DFT results

CaMgS$_{2}$ (space group Cmcm) | DFT (LDA) (remark: doubtful) | electron effective mass: 1.03 m_e
K3NaS4O10 (space group Pm) | DFT (r2SCAN) | highest zone-centre vibration of the computed cell: 1193 cm⁻¹
GaAl3As3Sb (space group P3m1) | DFT (r2SCAN) | electron effective mass: 0.12 m_e
Pt3Zn2Sb (space group P-3m1), on the lattice of Rh3Zn2Sb | DFT (r2SCAN) | resistivity times mean free path, ρλ (along c): 8.407 10⁻¹⁶ Ω m²
antifluorite Ca$_{2}$Sn, -2% strain applied along the [001] axis | DD-RSH-CAM | calculated band gap: 0.93 eV [expt.: unstrained Ca2Sn (Pnma): band gap = 0.9 eV (298 K)]
ZrWMo2 (space group Fm-3m) | MACE-MPA-0 (machine-learned potential) | lowest optical phonon at the zone centre (negative if imaginary): 154.0 cm⁻¹
MoO$_{8}$V$_{2}$ (space group Cmm2), +1% strain applied along the [001] axis | DFT (PBEsol) | energy relative to the unstrained cell: 0.159 meV/atom | uniaxial stress, positive in tension: 0.379 GPa
CSi (space group Cmmm), ε$_{biax}$ = -0.8% in the (001) plane | GFN1-xTB (tight binding) | volume: 15.1 Å³/atom [expt.: unstrained CSi (R3m): volume = 10.36 Å³/atom (diffraction)]
Y2GeBrCl (space group C2/m) | rVV10 | bulk modulus: 31 GPa
CdCN2 (space group I-42d), -0.75% biaxial strain in the (100) plane | HISS | calculated band gap: 4.49 eV
Ag$_{2}$HgSe$_{3}$SiTe (space group Cm), biaxially strained by +1.5% in the (001) plane, cell otherwise fixed | DFT (PBEsol) | lowest optical phonon at the zone centre (negative if imaginary): 19.52 cm⁻¹
InGaAlVAs4 (space group Pm), +1.6% uniaxial strain along [100] | DFT (r2SCAN) | lattice constant a: 7.141 Å | lattice constant b: 4.083 Å | lattice constant c: 7.137 Å | density: 4.756 g/cm³ | mean distance to the nearest neighbour: 2.487 Å | shortest distance from As to its first shell of neighbours: 2.447 Å